Calculated properties

Q: What does DFT-r2SCAN give for Hg2Zn2SeTe3 (P1)?
A: The volume is 30.4 Å³ per atom.

Q: What does DFT-r2SCAN give for substitutional molybdenum on the hafnium site (Mo_Hf) in CaHfCu₄Al₂ (P6̄m2) (1 in 4)?
A: The density of states within about 0.4 eV of the Fermi level is 0.394 states/eV per atom.

Task: estimate the optPBE-vdW result for Ta4RhGa (I422).
Answer: density of states within about 0.4 eV of the Fermi level 0.915 states/eV per atom

Task: estimate the PET-MAD-S 1.6 (machine-learned potential) result for neutral interstitial germanium (Geᵢ) in Ca₂Ir₃PdGe₄ (P4̄m2) (30-atom cell, from the pure elements).
Answer: defect formation energy 2.15 eV

Q: What does r²SCAN+SOC give for LaCuIn (P6̄2m)?
A: The density of states within about 0.2 eV of the Fermi level is 0.571 states/eV per atom.

Experiment gives ZrSe2 (P-3m1) a band gap of 1.1 eV (film, doped, 1 layer, 300 K, ARPES).
Task: estimate the HSE12 result for a sheet of ZrSe2 (P63mc) (4 layers).
Answer: calculated band gap 1.32 eV

Q: What does DFT-HSE06 give for the (100) surface of Ag8In3 (C2/m) (9.0 Å film)?
A: The calculated band gap is 0.00 eV.

When LaI3 (Cmcm) is measured, the formation enthalpy is -700.8 kJ/mol (298 K).
Q: What does rVV10 give for LaI3 (Cmcm)?
A: The energy of formation is -1.95 eV per atom.

Task: estimate the PET-OMat-S (machine-learned potential) result for neutral hydrogen in an interstitial position (Hᵢ) in Ti₄MoSi₃ (Cmmm) (32-atom cell, from the pure elements).
Answer: defect formation energy -0.38 eV

Q: What does HSEsol give for the (110) face of RuPdGa₂ (P4/mmm) (4.3 Å film) (remark: doubtful)?
A: The density of states within about 0.2 eV of the Fermi level is 0.579 states/eV per atom.

Q: What does TASK give for Ba₂IrNiO₆ (Fm3̄m)?
A: The largest spin moment on one atom is 1.755 μB.

Q: What does DFT-HSE06 give for substitutional platinum on the rhodium site (Pt_Rh) in KRhTe₂ (R3̄m) (1 in 7)?
A: The calculated widest gap near the Fermi level is 0.881 eV and the calculated gap between filled and empty levels is 0.000 eV.

Task: estimate the DFT (LDA) result for the (10-10) surface of CuIn6Sb2 (P-62m) (20.4 Å film).
Answer: calculated band gap 0.00 eV

Task: estimate the DFT (LDA) result for the (110) face of cadmium polonide (F4̄3m) (14.2 Å film).
Answer: electron affinity 4.63 eV

Task: estimate the r²SCAN+D3(BJ) result for the (001) face of KAs (P2₁2₁2₁) (11.5 Å film).
Answer: electron affinity 0.80 eV

Task: estimate the DFT-PBEsol result for substitutional tantalum on the gadolinium site (Ta_Gd) in gadolinium niobate (C2/c) (1 in 4) (remark: doubtful).
Answer: net spin moment of the cell 19.74 μB and largest spin moment on one atom 6.764 μB